Compound, Symmetry, Case, Theory, Remark, Result, experiment
A7 P, -, -2% isotropic strain within the (0001) plane, r2SCAN+rVV10, -, electronic DOS in a window of about ±0.2 eV centered on the Fermi energy 0.166 states/eV per atom; Fermi-surface average of v_F 7.080 10⁵ m/s; E_strain 9.256 meV atom⁻¹; average in-plane stress (tensile positive) -4.515 GPa, -
monoclinic C5H5BO4, P21/c, +2.4% isotropic strain within the (001) plane, HSE06+D3(BJ), -, volume 10.2 Å³/atom, "unstrained C5H5BO4 (P21/c): volume = 9.85 Å³/atom (100 K, diffraction)"
rhombohedral Mn2S3, R-3c, -, AM05, -, net magnetization 0.00 μB/atom, -
orthorhombic Y3GaO6, Cmc21, uniaxial [100] strain of +1.6%, HSE, doubtful, direction-averaged hole mass m_h (harmonic mean) 1.785 m_e, -
LiLa2FeO6, R-3, +1.5% uniaxial strain along [0001], HSE, not the ground state, calculated band gap 2.74 eV, -
orthorhombic Fe2Pd3Pt2Ni, Amm2, uniaxial [010] strain of -1.5%, GGA-PBEsol, -, longest Fe–X distance (X = first-shell neighbor) 2.773 Å; mean strain normal to the load axis 0.483 %, -
monoclinic C10H8N2, P21/c, uniaxial [001] strain of +1%, r2SCAN+D3(BJ), -, volume 10.2 Å³/atom, "unstrained C10H8N2 (P21/c): volume = 10.67 Å³/atom (100 K, diffraction)"
orthorhombic TlPbIBr2, Cmc21, -, GGA-PBEsol, -, effective mass of electrons 0.37 m_e, -
cubic Pd7Hg, Fm-3m, -, rSCAN, doubtful, electronic DOS in a window of about ±0.2 eV centered on the Fermi energy 1.563 states/eV per atom, -
tetragonal ZrMnNi6, P4/mmm, -, MACE-MPA-0 (machine-learned potential), -, volume 12.4 Å³/atom, -
rhombohedral GdCuAl4Ge2, R-3m, at the lattice parameters of GdAuAl4Ge2, HSE, -, net magnetization 0.88 μB/atom, -
trigonal BaFeRhO6, P312, external pressure of 4.5 GPa, r2SCAN-L, doubtful, volume 13.5 Å³/atom, -
cubic YCuO3, Pm-3m, -, TM, -, volume 10.6 Å³/atom, -
tetragonal SrSnO3, I4/mcm, -, PBE0, -, calculated band gap 4.22 eV, SrSnO3 (Pnma): band gap = 4.16 eV
L12 Ni3Ge, -, -, SOGGA11, doubtful: it includes the strain energy of another functional's geometry, enthalpy of formation -0.23 eV/atom, formation enthalpy = -117 kJ/mol
rhombohedral La2FeNiO6, R-3, -, MS-B86bl, -, net magnetization 0.40 μB/atom, -
rhombohedral Cu2Zn3Ga3, R32, -, PET-OMAD-S (machine-learned potential), -, bulk elastic modulus 90 GPa, -
trigonal PbZn7O8, P3m1, -, r²SCAN, -, effective mass of electrons 0.63 m_e, -
Zn2GaAl, C2/m, -2.4% biaxial strain in the (001) plane, LDA, "doubtful: the k-mesh, or the interpolation on it, may be too coarse", electronic DOS in a window of about ±0.2 eV centered on the Fermi energy 0.277 states/eV per atom; Fermi-surface average of v_F 14.01 10⁵ m/s, -
monoclinic Pb2SnZnTe4, Pm, -, r²SCAN, -, direction-averaged hole mass m_h (harmonic mean) 0.530 m_e; median optical transition energy E_med 3.320 eV, -
B19 MoRh, -, uniaxial [100] strain of -1.2%, GGA-PBEsol, -, electronic DOS in a window of about ±0.2 eV centered on the Fermi energy 0.795 states/eV per atom; Fermi-surface average of v_F 4.993 10⁵ m/s; E_strain 3.183 meV atom⁻¹; uniaxial stress σ (positive in tension) -5.850 GPa, -
tetragonal Y3PdCd2, P4/mmm, -, GGA-PBEsol, -, volume 23.4 Å³/atom, -
rhombohedral Ti3TaC2N2, R-3m, -, PET-OMAD-S (machine-learned potential), -, bulk elastic modulus 262 GPa, -
tetragonal Sr3Fe2O4Br2, I4/mmm, at the lattice parameters of Sr3Fe2O4Cl2, HSEsol, -, net magnetization 0.73 μB/atom, -